Rh6Sn4B (P63/mmc): calculated and measured properties

Volume. Calculations give 17.06 Å³/atom with r²SCAN. Experiment gives 16.88 Å³/atom (diffraction).

Lattice constant a. Calculations give 5.614 Å with r²SCAN. Experiment gives 5.6 Å (diffraction).

Lattice constant c. Calculations give 13.74 Å with r²SCAN. In the lab it is 13.675 Å (diffraction).